Calculated properties

SrYAuS3 in Cmcm
functional: WC
theoretical band gap: 1.49 eV

tetragonal RhFr2F5 in P4/mmm, -1% biaxial strain in the (001) plane
functional: r2SCAN
largest spin moment on one atom: 0.000 μB
energy relative to the unstrained cell: 0.611 meV/atom
mean in-plane stress, positive in tension: -0.425 GPa

CaMg2Bi2 in P-3m1, -1.5% biaxial strain in the (0001) plane
functional: vdW-DF3-opt2
energy relative to the unstrained cell: 3.722 meV/atom
mean in-plane stress, positive in tension: -1.356 GPa

monoclinic Al2GaIn2N5 in Cm
functional: PBEsol
energy of formation: -0.66 eV/atom

beta-gallium(II) sulfide
functional: evGW0@r²SCAN
theoretical band gap: 2.73 eV
observed: band gap 2.52 eV (layered hexagonal, photoconductivity spectroscopy)

tetragonal Ga2InP2As in I-4m2
functional: PBEsol
remark: doubtful
static permittivity: 14.8

monoclinic ScNa2AsS4 in P2/m, on the lattice of Na2ScSbS4
functional: r2SCAN
remark: without LO-TO splitting
top optical phonon: 300 cm-1

rhombohedral Os3Ti2P2 in R3m
functional: PET-OMat-S (machine-learned potential)
elastic constant C44: 59.11 GPa
Poisson's ratio (Hill average): 0.358
longitudinal speed of sound in a polycrystal: 5.087 km/s
transverse speed of sound in a polycrystal: 2.389 km/s
elastic Debye temperature: 325.9 K

YSi2 in Fddd
functional: rev-vdW-DF2
density of states within about 0.4 eV of the Fermi level: 0.440 states/eV per atom

rhombohedral PbBaTe2 in R-3m, on the lattice of BaCaTe2
functional: r2SCAN
mean distance to the nearest neighbour: 3.325 Å
mean distance from the Pb site to its 6 nearest neighbours: 3.285 Å

Ta3Ag2 in Fmmm
functional: PBEsol
theoretical band gap: 0.00 eV

trigonal AlAuNiZr in P-3m1
functional: r2SCAN
lattice constant a: 4.262 Å
lattice constant c: 8.388 Å
density: 9.407 g/cm³
mean distance to the nearest neighbour: 2.558 Å

TiNbN in P4/nmm
functional: r²SCAN+rVV10
energy of formation: -1.30 eV/atom

orthorhombic Al2GaPAs2 in Imm2
functional: HSE06
theoretical smallest direct gap: 2.439 eV

tetragonal AlPt6Sc in P4/mmm
functional: PBEsol
lowest optical phonon at the zone centre (negative if imaginary): 83.65 cm⁻¹
resistivity from phonons at 300 K (in the basal plane): 19.35 μΩ cm
resistivity from phonons at 300 K (along c): 21.58 μΩ cm
electron-phonon coupling constant λ: 0.335
electrons' mean free path at 300 K: 6.077 nm

Cd4Zn2Se5Te in Cm
functional: HSE06
theoretical band gap: 1.54 eV

triclinic Cd4MgSe4S in P1
functional: evGW0@PBEsol
theoretical band gap: 1.87 eV

MgHgSn2P4 in I-4, +1.6% uniaxial strain along [001]
functional: MACE-MPA-0 (machine-learned potential)
lowest optical phonon at the zone centre (negative if imaginary): 37.31 cm⁻¹

tetragonal Bi2V2Nb3Ti in I4mm
functional: r2SCAN
volume: 18.4 Å³/atom

CrSe2 in Cmcm
functional: rVV10
density: 5.803 g/cm³
mean distance to the nearest neighbour: 2.459 Å
lattice constant a: 3.272 Å
lattice constant b: 5.707 Å
lattice constant c: 12.87 Å
mean distance from the Se site to its 3 nearest neighbours: 2.467 Å

tetragonal SnCaAgNaS4 in I-4
functional: MACE-MPA-0 (machine-learned potential)
volume: 27.9 Å³/atom

CaBeGe in F-43m
functional: PET-OMat-S (machine-learned potential)
elastic constant C11: 108.8 GPa
elastic constant C12: 24.38 GPa
elastic constant C44: -11.53 GPa

tetragonal InBSb2 in P-4m2
functional: HSE12s
volume: 25.5 Å³/atom

rhombohedral BiRbOTe in R3m
functional: r2SCAN
lowest optical phonon at the zone centre (negative if imaginary): -54.83 cm⁻¹
long-wavelength refractive index (mean over directions): 2.958